CdAg2GeTe4 [No. 82] was studied in QSGW with the vertex, where its fundamental gap from vertex-corrected quasiparticle self-consistent GW equals 1.06 eV and its vertex-corrected QSGW direct band gap equals 1.06 eV.
Ta2Zn3O8 [No. 15] was studied in QSGW with the vertex, where its fundamental gap from vertex-corrected quasiparticle self-consistent GW equals 6.78 eV and its vertex-corrected QSGW direct band gap equals 6.84 eV. Experimentally, it has a band gap of 4.5 eV (powder, UV-Vis diffuse reflectance).
Within QSGW with the vertex, GaOF [No. 92] is found to have a fundamental gap from vertex-corrected quasiparticle self-consistent GW of 7.36 eV and a vertex-corrected QSGW direct band gap of 7.36 eV.
Within QSGW with the vertex, AgBO2 [No. 9] is found to have a fundamental gap from vertex-corrected quasiparticle self-consistent GW of 4.43 eV and a vertex-corrected QSGW direct band gap of 4.52 eV.